First-principles data

With DFT (PBEsol), we obtain for orthorhombic ditantalum pentoxide (Ta₂O₅) (#59) an a of 3.838 Å, a b lattice parameter of 12.99 Å, a length of lattice vector c of 3.869 Å, a density of 7.606 g/cc, a mean distance to the closest neighbouring atom of 1.914 Å and a mean Ta–neighbor distance (6 nearest neighbors) of 1.989 Å. Experiment gives Ta2O5 (phase not stated) a density of 8.02 g/cm³.
Calculations on LaNiSi (I41md) with DFT (PBE) yield an a of 4.192 Å and a length of lattice vector c of 14.01 Å. In experiments on it, a = 4.18, c = 14.078 Å (powder XRD).
With DFT (PBEsol), we obtain for Br_Se in orthorhombic MgCdSSe (#25) (substitution level 1/8) an a of 4.165 Å, a b lattice parameter of 4.205 Å, a length of lattice vector c of 5.877 Å, an average distance from the dopant site to its 4 nearest neighbors of 2.811 Å and a relative change in volume per atom of 1.782 %.
With DFT (PBEsol), we obtain for Pb_Al (site 1 of 3) in monoclinic LiCu₃Al₄O₈ (lithium copper aluminum oxide) (#5) (substitution level 1/8) an a of 7.607 Å, a b lattice parameter of 7.759 Å, a length of lattice vector c of 6.358 Å, an average distance from the dopant site to its 4 nearest neighbors of 2.390 Å and a relative change in volume per atom of 4.113 %.
With DFT (PBEsol), we obtain for Sb substituting for Si (site 1 of 2) in Sn2Si3Ge5 (C2) (1 in 9) an a of 12.98 Å, a b lattice parameter of 5.800 Å, a length of lattice vector c of 9.175 Å, an average distance from the dopant site to its 4 nearest neighbors of 2.655 Å and a relative change in volume per atom of 2.909 %.
With DFT (PBEsol), we obtain for rhombohedral Sc₃AlN₄ (scandium aluminum nitride) (#166) an a of 3.100 Å and a length of lattice vector c of 30.21 Å.
Calculations on monoclinic Ge₂SiN₄ (#9) with DFT (PBE) yield an a of 6.807 Å, a b lattice parameter of 9.556 Å and a length of lattice vector c of 5.853 Å.
Calculations on FeCu3 (P4/mmm) with DFT (PBE) yield an a of 2.542 Å, a length of lattice vector c of 7.403 Å, a density of 8.553 g/cc, a mean distance to the closest neighbouring atom of 2.542 Å and a minimum nearest-neighbour distance of 2.542 Å.